Computed values

1. InGa2P3 [P3m1], neutral Ga_i defect, pure-element reservoirs, 24-atom supercell: MACE-MPA-0 (machine-learned potential) formation energy E_f 2.4 eV
2. rhombohedral bismuth triiodide, 2D form, 1 monolayer: HSE06+D3(BJ) (remark: doubtful: the k-points may have missed a band edge, or a crossing of bands) calculated direct band gap 3.506 eV [experimental value: bulk BiI3 (R-3): smallest direct gap = 1.96 eV (single crystal, spectroscopic ellipsometry)]
3. CuPt-ordered Ga2PAs, neutral Vac_Ga defect (next to 1 As and 3 P), pure-element reservoirs, 28-atom supercell: DFT (r2SCAN) (remark: doubtful: it includes the strain energy of another functional's geometry) formation energy E_f 4.5 eV
4. TaW7N8 [Pm], neutral Vac_W defect (site 2 of 7), pure-element reservoirs, 32-atom supercell: DFT (LDA) (remark: doubtful: it includes the strain energy of another functional's geometry) formation energy E_f -1.4 eV
5. RuNiCu2Al4 [Cmmm]: DFT (LDA) density of states N(E) averaged over approximately E_F ± 0.4 eV 0.388 states/eV per atom
6. hexagonal close-packed thallium, biaxially strained by -1% in the (0001) plane: DFT-PBE cell parameter a 3.581 angstrom, length of lattice vector c 5.593 angstrom [experimental value: unstrained Tl (hcp, P63/mmc): a = 3.45, c = 5.514 Å (form stable below 230 C)]
7. HfNiSi, thin film exposing the (110) face, thickness ≈ 10 Å, indices referred to the ordered cell, Sc substituted for the outermost Hf: DFT-PBEsol vacuum work function 3.7 eV
8. FeIrAl2 [Fm-3m]: SCAN largest atomic spin magnetic moment 0.168 μ_B
9. B2 RuTi, Zn_Ti defect, with 25% zinc: DFT-PBE density of states N(E) averaged over approximately E_F ± 0.4 eV 0.639 states/eV per atom
10. In7As6Sb [I-4m2], neutral As-on-In antisite (site 4 of 4), 28-atom cell: HSE06+D3(BJ)-ATM calculated widest band gap in the vicinity of the Fermi level 0.214 eV, calculated E_gap (HOMO-LUMO) 0.214 eV
11. MgSn2Pb2Se3Te2 [Cm]: DFT-PBE density 6.510 g cm⁻³, average distance from each atom to its closest neighbor 2.916 angstrom, cell parameter a 13.73 angstrom, lattice constant b 6.268 angstrom, length of lattice vector c 9.721 angstrom, β (conventional cell) 134.5 degrees
12. rutile germania [P4_2/mnm]: DFT-PBEsol atomic volume 9 Å³ per atom [experimental value: volume = 9.21 Å³/atom (diffraction)]
13. Ni3Sn4 [C2/m]: DFT-PBE density of states N(E) averaged over approximately E_F ± 0.2 eV 0.436 states/eV per atom
14. CdI2-type iron(II) bromide, 2D form, 2L: DFT (LDA) density of states N(E) averaged over approximately E_F ± 0.2 eV 1.265 states/eV per atom, spin polarization around the Fermi energy -100 %, largest atomic spin magnetic moment 3.328 μ_B
15. CdSiN2 [R3m], (11-20) surface, 7.9 Å film: MACE-MPA-0+D3(BJ) (machine-learned potential) surface energy γ 0.8 J m⁻²
16. Hf3Nb5C7N [Amm2]: DFT (r2SCAN) density 9.844 g cm⁻³, average distance from each atom to its closest neighbor 2.236 angstrom, cell parameter a 4.518 angstrom, lattice constant b 6.399 angstrom, length of lattice vector c 12.81 angstrom, average distance between N and its 6 nearest neighbours 2.289 angstrom
17. θ-tantalum nitride, (11-20) face, 8.8 Å thick: DFT-PBE vacuum work function 4.1 eV [experimental value: TaN (phase not stated): work function = 4.3 eV (film, approximate, gate metal)]
18. Mo3TlSe3 [P6_3/m], (0001) face, 8.9 Å thick: DFT-PBEsol vacuum work function 4.4 eV
19. PdAuSn2 [P-3m1], (10-10) face, 3.7 Å thick: DFT-PBE (remark: doubtful: the k-mesh, or the interpolation on it, may be too coarse) density of states N(E) averaged over approximately E_F ± 0.2 eV 0.545 states/eV per atom
20. MnOF [Pnma]: r²SCAN+rVV10 net magnetic moment μ 1.3 Bohr magnetons per atom
21. RuFeCl6 [R3], 2D form, 1 monolayer: rev-vdW-DF2 formation energy from the elements -0.7 eV per atom
22. elpasolite Rb2NaYF6, Sc_Y defect, site fraction 1/4: DFT (r2SCAN) (remark: doubtful) relative change in mean atomic volume -1.897 %
23. WMoSe2Te2 [P3m1], neutral Li interstitial, 24-atom cell, from the pure elements: PBE+D3(BJ) formation energy E_f -0.2 eV
24. KLaTi2O6 [Amm2], F substituting for O (site 2 of 3), 8.33% F: DFT-PBE (remark: doubtful: the moment doesn't fit the electron count, so bands are partly filled on this k-mesh) total magnetization of the cell 0.750 μ_B, largest atomic spin magnetic moment 0.206 μ_B